At the linear response in PBEsol level, SrPtGe2As in I4mm, No. 107 shows an electron-phonon coupling λ of 0.31. At the linear response in PBEsol level, CaAuP in P63/mmc, No. 194 shows an electron-phonon coupling λ of 0.17. At the linear response in PBEsol level, HfTi3Al2 in P-6m2 shows an electron-phonon coupling λ of 0.48. According to linear response in PBEsol, CaNiGeH in P4/nmm has an electron-phonon coupling λ of 0.36. At the linear response in PBEsol level, ZrCl in P-3m1 shows an electron-phonon coupling λ of 0.98. According to linear response in PBEsol, ReRu in Pmma, No. 51 has an electron-phonon coupling λ of 0.49. At the linear response in PBEsol level, LiRu2Si in Fm-3m shows an electron-phonon coupling λ of 0.70. At the linear response in PBEsol level, ThRhGe in I41md, No. 109 shows an electron-phonon coupling λ of 1.49. At the linear response in PBEsol level, BaRuP in P4/nmm, No. 129 shows an electron-phonon coupling λ of 0.26. According to linear response in PBEsol, NiAs-type titanium monoantimonide has an electron-phonon coupling λ of 0.33. When LiRhGa2 (Fm-3m) is measured, the electron–phonon coupling constant is 0.52 (polycrystal, by McMillan's formula, inverted McMillan formula from Tc and the Debye temperature). At the linear response in PBEsol level, Heusler LiRhGa2 shows an electron-phonon coupling λ of 0.73.